First-principles data

Calculations on In2SnTe in No. 160 with r2SCAN+rVV10 yield a bulk modulus B of 37 GPa. Experiment gives VO2 (P42/mnm) a density of 4.67 g/cm³ (rutile). With r2SCAN+U, we obtain for rutile VO2 a density of 4.67 g/cc and a decomposition energy ΔE_d (compound minus competing phases) of -7 meV per atom. Calculations on ErH2(BH4) in No. 11 with r2SCAN+rVV10 yield an E_f of -0.42 eV/atom. Calculations on MgMn2GaGe2 in No. 99 with r2SCAN yield a G-modulus of 36 GPa and a Young's modulus E of 91 GPa. With vdW-DF3-opt2, we obtain for LaBiOSeS in No. 129 an E_f of -1.82 eV/atom. With diffusion Monte Carlo on cohesion (with LDA's fixed nodes), we obtain for AgGaTeI2 in No. 8 a DMC cohesive energy of 2.55 eV/atom. With PBEsol against the same structure relaxed again, we obtain for BaRh2Si2 in I4/mmm (compare: structure) a PBEsol energy above the lower-energy polymorph reported for this attempt of 11 meV per atom. With r2SCAN, we obtain for Sc2GaN3 in No. 10 a cell volume per atom of 11.5 A^3/atom. With r2SCAN+U, we obtain for MnFeIn2O6 in No. 157 an energy gain of the lowest magnetic state found (collinear or noncollinear) over the trial's own order of 10.7 meV per magnetic atom, a stabilisation energy of non-collinear magnetic order at fixed crystal structure of 9.7 meV per magnetic atom, an energy lowering from the most stable collinear to a non-collinear spin structure of 10.7 meV per magnetic atom, a noncoplanar stabilization energy relative to the most stable coplanar or collinear spin configuration of 0.0 meV per magnetic atom and a stabilisation of the most favourable collinear or non-collinear magnetic structure with respect to FM of 103 meV per magnetic atom. Calculations on IrCu2Ag in P4/mmm with r2SCAN yield a cell volume per atom of 13.7 A^3/atom. With r2SCAN+U, we obtain for NiIn2SnO6 in R3 a total magnetic moment per atom of 0.00 μ_B/atom. With G0W0@r2SCAN, before the exciton, we obtain for KTlBr4 in No. 88 a calculated E_g (G0W0, no excitonic correction) of 3.82 eV. Calculations on Ru2VO4F2 in No. 60 with r2SCAN+U yield a cell volume per atom of 10.9 A^3/atom. With r2SCAN, we obtain for La2ZrO5 in No. 62 an E_f of -3.71 eV/atom. With r2SCAN, we obtain for YMn2Fe2Al8 in No. 69 a G-modulus of 86 GPa and a Young's modulus E of 207 GPa. Calculations on MgPdCu in No. 99 with r2SCAN yield an E_f of -0.39 eV/atom. With r2SCAN, we obtain for MoMn2C in No. 63 a cell volume per atom of 11.1 A^3/atom. Calculations on Ca2TeBr2 in No. 164 with diffusion Monte Carlo on cohesion (with LDA's fixed nodes, against r2SCAN+rVV10) yield a DMC correction to E_coh of -0.12 eV/atom. With r2SCAN, we obtain for Mg4Hf4V3N11 in No. 12 a cell volume per atom of 10.5 A^3/atom. Calculations on CrFeP2 in No. 31 with r2SCAN yield an E_f of -0.46 eV/atom. With PBEsol+DMFT at 600 K with a fixed double counting, paramagnetic, we obtain for Nb7Fe6B8 in No. 175 (double counting: fixed, bands: pbesol, kelvin: 600) an energy gap from paramagnetic DMFT of 0.0 eV, a DMFT mass renormalization of 1.76, a DMFT Sommerfeld coefficient per mole of formula units of 63.6 mJ/(mol K²), a largest long-lived local moment of the paramagnet along a single axis from dynamical mean-field theory of 0.59 μ_B and a max. local √⟨m_z²⟩ (DMFT) of 1.84 μ_B. Calculations on Fe3O3(OH)3·H2O in No. 1 with r2SCAN+U+rVV10 yield a cell volume per atom of 8.0 A^3/atom. Calculations on Mo4CH2 in No. 55 with r2SCAN yield an E_f of -0.08 eV/atom. With r2SCAN+U+rVV10, we obtain for Co2ClF3 in No. 12 a density of 3.91 g/cc and a decomposition energy ΔE_d (compound minus competing phases) of 48 meV per atom. With r2SCAN, we obtain for CaMgO2 in No. 31 a cell volume per atom of 12.7 A^3/atom. With r2SCAN+U, we obtain for CuNi2O3 in No. 15 a bulk modulus B of 194 GPa. With r2SCAN+rVV10, we obtain for CdTe in No. 148 a total magnetic moment per atom of 0.00 μ_B/atom. With r2SCAN+rVV10, we obtain for Nb2S5 in No. 8 a total magnetic moment per atom of 0.00 μ_B/atom. Calculations on Fe2Ru3Ga in No. 164 with r2SCAN yield an E_f of -0.14 eV/atom. Calculations on CoPt3 in No. 187 (double counting: fixed, bands: pbesol, kelvin: 600) with PBEsol+DMFT at 600 K with a fixed double counting, paramagnetic yield an energy gap from paramagnetic DMFT of 0.0 eV, a DMFT mass renormalization of 3.04, a DMFT Sommerfeld coefficient per mole of formula units of 86.1 mJ/(mol K²), a largest long-lived local moment of the paramagnet along a single axis from dynamical mean-field theory of 1.67 μ_B and a max. local √⟨m_z²⟩ (DMFT) of 1.96 μ_B. Measurements on KCuTe (P63/mmc) find a volume of 28.57 Å³/atom (diffraction). With r2SCAN+rVV10, we obtain for KCuTe in No. 194 a cell volume per atom of 28.0 A^3/atom. With r2SCAN+rVV10, we obtain for BaZrSe3 in No. 62 a bulk modulus B of 65 GPa.